Computed values

DFT-PBEsol gives Pb substituting for Mg (site 2 of 3) in CaMg5Pt6 [Cmmm] (1 in 15) an energy of substitution of 1.38 eV.

DFT (LDA) gives Sn-site Pb (Pb$_{Sn}$) in trigonal Hf$_{3}$Sn$_{2}$S$_{2}$Se$_{8}$ [P-3m1] (1 in 6) a calculated electronic gap between occupied and empty levels of 0.046 eV.

DFT-PBEsol gives cubic CrMnRuAs [F-43m] (remark: doubtful) a density of electronic states g(E) within roughly 0.2 eV on either side of the Fermi level of 0.389 states/eV per atom, a Fermi-surface average of v$_{F}$ of 2.334 10⁵ m/s, a spin polarization around the Fermi energy of 83.59 %, a G$_{Hill}$ of 78.74 GPa, a VRH-averaged elastic modulus E of 209.9 GPa and an elastic constant C$_{11}$ of 307.7 GPa.

DFT-PBEsol gives C-site Ge (Ge$_{C}$) (next to 3 Mo and 3 Zr) in rhombohedral Zr$_{2}$TiMoC$_{4}$ [R3m] (1 in 16) (remark: doubtful: the cell, or its vacuum, may be too small for this result) an energy of substitution of 1.79 eV.

optPBE-vdW gives the (10-10) face of trigonal Pb$_{6}$STe$_{5}$ [P-3m1] (3.9 Å film) a CBM depth below vacuum of 4.24 eV.

DFT-HSE06 gives neutral interstitial P (P$_{i}$) in monoclinic In$_{2}$GaP$_{3}$ [P2$_{1}$] (24-atom cell, from the pure elements) (remark: doubtful: it includes the strain energy of another functional's geometry) an E$_{form}$ of 3.44 eV.

DFT-r2SCAN predicts that the (110) face of cubic TiMo$_{2}$Al [F-43m] (4.4 Å film) has an electron work function of 4.51 eV.

DFT-PBEsol predicts that ErH₃O₃ [P6₃/m] (remark: not the ground state) has a formation energy per atom of -1.92 eV per atom. Measurements on it find a formation enthalpy of -326.8 kcal/mol, or -2.024 eV/atom (298 K).

DFT-HSE06 gives Sb substituting for Te (site 2 of 2) in Pb2SeTe [Imma] (12.5% Sb) a calculated largest eigenvalue gap in the neighborhood of the Fermi level of 0.295 eV and a calculated electronic gap between occupied and empty levels of 0.000 eV. Measurements on undoped PbSe0.5Te0.5 (alloy, Fm-3m) find a band gap of 0.3 eV (300 K, optical gap).

HISS+SOC gives monoclinic Rb$_{2}$AuCuTe$_{2}$ [C2/m] a calculated direct band gap of 2.354 eV.

DFT-HSE06 predicts that triclinic Ba$_{3}$SrCu$_{4}$O$_{6}$ [P1] has a ΔH$_{mix}$ relative to Ba$_{2}$Cu$_{2}$O$_{3}$ (C2/m) and Sr$_{2}$Cu$_{2}$O$_{3}$ (C2/m) of 3.674 meV per atom.

rVV10 predicts that a neutral Se antisite on the Pt site (Se$_{Pt}$) in monoclinic TiPtS$_{2}$Se$_{2}$ [Pm] (24-atom cell) has a calculated largest eigenvalue gap in the neighborhood of the Fermi level of 0.485 eV and a calculated electronic gap between occupied and empty levels of 0.485 eV.

HISS gives a film with its surfaces parallel to the (001) planes of YAgS$_{2}$ (about 12 Å thick (on the ordered crystal's own axes), with Te for the outermost S) a calculated VBM–CBM gap of 2.77 eV.

DFT (LDA) gives the (10-10) surface of CaAg2Ga [R-3m] (7.8 Å film) a density of electronic states g(E) within roughly 0.2 eV on either side of the Fermi level of 0.570 states/eV per atom.

DFT-PBEsol predicts that monoclinic AgSnZnMnSe$_{4}$ [C2] has a density of electronic states g(E) within roughly 0.4 eV on either side of the Fermi level of 0.210 states/eV per atom, a spin polarization around the Fermi energy of -14.96 % and a max. atomic spin moment m$_{s}$ of 3.946 Bohr magnetons.

DFT-r2SCAN predicts that Ni-site Ti (Ti$_{Ni}$) in beta1-Ni$_{3}$Si (1 in 24) has a density of electronic states g(E) within roughly 0.4 eV on either side of the Fermi level of 0.573 states/eV per atom.

DFT-HSE06 gives F substituting for O (site 7 of 8) in HfTiGe2O8 [Pm] (1 in 32) a calculated largest eigenvalue gap in the neighborhood of the Fermi level of 2.543 eV, a calculated electronic gap between occupied and empty levels of 1.204 eV, a total spin magnetic moment of the cell of 1 Bohr magnetons and a max. atomic spin moment m$_{s}$ of 0.354 Bohr magnetons.

DFT-r2SCAN gives the (100) face of tetragonal AgGa$_{2}$AsSe$_{2}$ [I-4m2] (10.0 Å film) a surface energy of 0.50 J m-2.

DFT-PBEsol gives W substituting for Cr in Cr2GaC MAX phase [P63/mmc] (1 in 16) a density of electronic states g(E) within roughly 0.4 eV on either side of the Fermi level of 0.881 states/eV per atom.

DFT-r2SCAN predicts that perovskite MnTiO$_{3}$ (remark: not the ground state) has a max. atomic spin moment m$_{s}$ of 4.504 Bohr magnetons. As measured, MnTiO3 (I, R-3) has an ordered moment of 4.55 μB (for Mn, neutron diffraction).

DFT-HSE06 gives monoclinic FePd$_{8}$Cu$_{2}$ [C2/m] (remark: doubtful: it includes the strain energy of another functional's geometry) a formation energy per atom of -0.23 eV per atom.

DFT (LDA) gives Cu-site Ag (Ag$_{Cu}$) in orthorhombic Pd$_{5}$CuIn$_{2}$ [Pbam] (1 in 4) a density of electronic states g(E) within roughly 0.4 eV on either side of the Fermi level of 0.423 states/eV per atom.

DFT-r2SCAN gives a neutral missing Hf atom (v$_{Hf}$) in monoclinic HfTiMo$_{2}$N$_{4}$ [C2/m] (32-atom cell, from the pure elements) an E$_{form}$ of 2.56 eV.

DFT-PBEsol gives vanadium-site Mg (Mg$_{V}$) in paramontroseite VO$_{2}$ (1 in 8) a lattice parameter along the a axis of 9.261 Å, a lattice parameter b of 2.839 Å, a length of lattice vector c of 4.824 Å, a mean distance between the dopant and its 6 nearest neighbours of 2.024 Å and a ΔV$_{atom}$/V$_{atom}$ of 1.480 %.

DD-RSH-CAM predicts that O-site Br (Br$_{O}$) (site 1 of 3) in moganite (SiO$_{2}$) (1 in 24) has a calculated electronic gap between occupied and empty levels of 5.218 eV, a total spin magnetic moment of the cell of 1 Bohr magnetons and a max. atomic spin moment m$_{s}$ of 0.138 Bohr magnetons.

DFT-PBEsol predicts that the (0001) surface of YLuO3 [R-3] (14.9 Å film) has a valence band maximum below the vacuum level of 3.35 eV.

PBEsol+DMFT gives tetragonal Sc$_{2}$NbZn [P4/mmm] a maximum dynamically screened moment of a d shell in the paramagnetic state of 0.139 Bohr magnetons and a maximum equal-time d-shell moment of 1.802 Bohr magnetons.

DFT-HSE06 predicts that a 2D sheet of Hf$_{2}$TaSe$_{6}$ has a density of electronic states g(E) within roughly 0.4 eV on either side of the Fermi level of 0.303 states/eV per atom.

HISS predicts that Mn substituting for Ni in Ni3In [Pm-3m] (8.33% Mn) has a density of electronic states g(E) within roughly 0.4 eV on either side of the Fermi level of 0.358 states/eV per atom, a spin polarization around the Fermi energy of -23.04 %, a total spin magnetic moment of the cell of 8.472 Bohr magnetons and a max. atomic spin moment m$_{s}$ of 4.220 Bohr magnetons.

r²SCAN+rVV10 predicts that a neutral Ni-on-Pd antisite in PdNi2InSb [P3m1] (30-atom cell) has a density of electronic states g(E) within roughly 0.4 eV on either side of the Fermi level of 0.510 states/eV per atom.

HLE17 predicts that K4AuBr2Cl [P2/m] has a conduction-band effective mass of 0.83 m₀.

r²SCAN+rVV10 predicts that Se-site Sn (Sn$_{Se}$) in alpha-GeSe (1 in 16) has a lattice parameter along the a axis of 11.03 Å, a lattice parameter b of 3.810 Å, a length of lattice vector c of 4.536 Å, a mean distance between the dopant and its 3 nearest neighbours of 2.721 Å and a ΔV$_{atom}$/V$_{atom}$ of 0.093 %.